r2SCAN with spin-orbit coupling, by independent particles and with the shift to HSE06's gap, at 589 nm predicts that AlSb (space group F-43m) (on the r2SCAN+rVV10 structure) has a refractive index n of 3.73 and a refractive index anisotropy (Δn) of 0.000. In experiments on it, the refractive index is 3.445 (at 1100 nm, 300 K, transmission and reflectance).

r2SCANh gives CoF2 (space group P4_2/mnm) an isotropic shear modulus of 34.2 GPa, an isotropic modulus of elasticity E of 93.8 GPa, a ν_iso of 0.369, a single-crystal elastic constant C11 of 130 GPa, a single-crystal elastic constant C12 of 115 GPa and a single-crystal elastic constant C13 of 97.3 GPa. Experiment gives it a shear modulus of 39.2 GPa (single crystal, Voigt-Reuss-Hill average of measured single-crystal constants) and a Poisson's ratio of 0.347 (rutile, 298 K, Hill average from single-crystal elastic constants, ultrasonic pulse).

hybrid DFT (HSE06) predicts that Pd2In3 (space group P-3m1) has an E_form of -0.64 eV/atom. As measured, Pd2In3 (P-3m1) has a formation enthalpy of -285 kJ/mol (300 K, high-temperature direct drop calorimetry).

rVV10 gives half-Heusler ZrCoSb (space group F-43m) a volume of 19.4 A^3/atom.

r2SCAN+rVV10 gives grossular garnet Ca3Al2Si3O12 an E_form of -3.38 eV/atom. When it is measured, the formation enthalpy is -6632.9 kJ/mol, or -3.4373 eV/atom (grossular, 298 K, assessed for consistency with phase equilibria).

r2SCAN+U predicts that Li3NiCoMnO6 (space group C2) has a calculated minimum vertical gap between the valence and conduction bands of 2.27 eV.

HSEsol gives IrO2 (space group P4_2/mnm) a cell length a of 4.453 Å and a lattice constant c of 3.125 Å. In the lab, it shows a = 4.499, c = 3.155 Å (rutile).

HSE06+D3 predicts that VMoO5 (space group P4/n) (remark: D3 may have made this false) has a calculated minimum vertical gap between the valence and conduction bands of 3.25 eV. As measured, it has an optical gap of 0.9 eV (direct allowed plot, lower of two edges, photoacoustic spectroscopy).

DFT (LDA) gives α-LiZnPO4 an E_form of -2.42 eV/atom.

rVV10 predicts that Cs2In2(Te4O10)(TeO3)2 (space group P-1) has a cell length a of 5.894 Å, a lattice parameter b of 7.778 Å, a lattice constant c of 11.388 Å, an angle between the b and c axes of 80.13 °, a lattice angle β of 89.33 ° and an interaxial angle gamma of 68.17 °.

r2SCAN+D4 predicts that chalcopyrite CuInS2 has an E_form of -0.64 eV/atom. Experiment gives it a formation enthalpy of -222 kJ/mol (give or take 0.034, from 902 to 1,110 K, by Knudsen-cell mass spectrometry).

HSEsol gives antifluorite K2O (space group Fm-3m) a cell length a of 6.295 Å. When K2O (Fm-3m) is measured, a = 6.45 Å (anti-fluorite, 298 K).

r2SCAN+D4 predicts that Li2MoO3(TeO3) (space group P2_1/c) has a volume of 12.0 A^3/atom. Experiment gives Li2MoO3(TeO3) (P21/c) a volume of 12.17 Å³/atom (293 K, diffraction).

DFT (r2SCAN) predicts that B2 HoRh has a volume of 19.3 A^3/atom. Measurements on it find a volume of 19.26 Å³/atom (diffraction).

DFT (r2SCAN) gives pyrite-type ZnS2 a cell length a of 5.951 Å. When ZnS2 (Pa-3) is measured, a = 5.954 Å (pyrite, synthesized under high pressure).

B3LYP gives Zr5Pb3 (space group P6_3/mcm) an E_form of -0.29 eV/atom. As measured, it has a formation enthalpy of -404 kJ/mol (give or take 0.032, by direct synthesis calorimetry).

revPBE gives portlandite Ca(OH)2 a single-crystal elastic constant C33 of 5.3 GPa, a single-crystal elastic constant C44 of 4.2 GPa and a single-crystal elastic constant C66 of 29.5 GPa. Experimentally, it has a C33 of 32.6 GPa (portlandite), a C44 of 12 GPa (single crystal, Brillouin scattering) and a C66 of 35 GPa (portlandite, single crystal, Brillouin spectroscopy).

B3LYP gives M-type hexaferrite SrFe12O19 a volume of 11.0 A^3/atom. Measurements on it find a volume of 10.39 Å³/atom (diffraction).

r2SCAN0 predicts that SbSBr (space group Pnma) (r2SCAN+rVV10 optimized structure) has a calculated minimum vertical gap between the valence and conduction bands of 3.42 eV. As measured, it has a band gap of 2.2 eV (single crystal, photoconductivity spectrum).

AM05 predicts that LiSrAl3N4 (space group P-1) has a volume of 11.5 A^3/atom.

r2SCANh gives AgIO3 (space group Pca2_1) (r2SCAN+rVV10 optimized structure) a calculated electronic band gap of 3.56 eV. In the lab, it shows a band gap of 3.4 eV (approximate value).

mBJ predicts that wurtzite ZnS (at the r2SCAN geometry) has a calculated minimum vertical gap between the valence and conduction bands of 3.75 eV. Experimentally, ZnS (P63mc) has a band gap of 3.91 eV (2H, 2 K, gap at Gamma).

r2SCAN0 predicts that phenakite-type Li2BeF4 has a calculated minimum vertical gap between the valence and conduction bands of 11.34 eV.

vdW-DF3-opt2 predicts that zincblende MgS has an E_form of -1.51 eV/atom. Experiment gives MgS (Fm-3m) a formation enthalpy of -345 kJ/mol (298 K, thermochemical tables).

B3LYP predicts that MgIn2S4 (space group Imma) has an E_form of -0.99 eV/atom.

optB86b-vdW gives PbCuAsS3 (space group Pmn2_1) a cell length a of 7.665 Å, a lattice parameter b of 8.061 Å and a lattice constant c of 8.708 Å. When PbCuAsS3 (Pmn21) is measured, a = 7.636, b = 8.081, c = 8.747 Å (diffraction, on the paper's own axes).

r2SCAN0 gives Y5Si3 (space group P63/mcm) a cell length a of 8.447 Å and a lattice constant c of 6.393 Å. When it is measured, a = 8.41, c = 6.344 Å.

BEEF-vdW gives monoclinic KClO3 a cell length a of 4.808 Å, a lattice parameter b of 5.731 Å, a lattice constant c of 7.361 Å and a lattice angle β of 110.16 °. When it is measured, a = 4.657, b = 5.591, c = 7.099 Å (single crystal, single-crystal X-ray diffraction, on the paper's own axes).

DFT (LDA) gives Nb4AlC3 MAX phase an isotropic shear modulus of 160 GPa, an isotropic modulus of elasticity E of 392 GPa, a ν_iso of 0.226, a single-crystal elastic constant C11 of 464 GPa, a single-crystal elastic constant C12 of 138 GPa and a single-crystal elastic constant C13 of 146 GPa. When it is measured, the shear modulus is 127 GPa (413 MAX phase), the Young's modulus is 306 GPa and the Poisson's ratio is 0.2 (413 MAX phase).

HSEsol predicts that hexagonal Na3Sb (space group P6_3/mmc) has a volume of 28.6 A^3/atom. In the lab, it shows a volume of 29.48 Å³/atom (diffraction).

B3LYP predicts that KInSe2 (space group C2/c) (r2SCAN+rVV10 optimized structure) has a calculated electronic band gap of 2.81 eV. Experimentally, KInSe2 (C2/c) has a band gap of 2.71 eV (film, UV/visible spectroscopy).

HSEsol gives EuIn2As2 (space group P6_3/mmc) a T_D of 260 K.